First-principles data

Measurements on AlSb (F-43m) find a shear modulus of 31.9 GPa, a Young's modulus of 83 GPa (polycrystal, 298 K), a C11 of 89.4 GPa (300 K), a C12 of 43.41 GPa (single crystal, 298 K), a C44 of 41.6 GPa (cubic ZnS structure) and a Poisson's ratio of 0.268 (isotropic average of measured elastic constants). When AlSb (space group F-43m) is calculated with PET-OMAD-S (machine-learned potential), the G_VRH is 29.35 GPa, the E_Hill is 73.01 GPa, the elastic constant C11 is 74.40 GPa, the elastic constant C12 is 34.00 GPa, the elastic constant C44 is 37.71 GPa and the polycrystalline Poisson's ratio ν (Hill average) is 0.244.
In experiments on Li2O (Fm-3m), the volume is 8.19 Å³/atom (diffraction). When antifluorite Li2O is calculated with DFT-PBEsol, the average volume per atom is 8.0 Å³ per atom.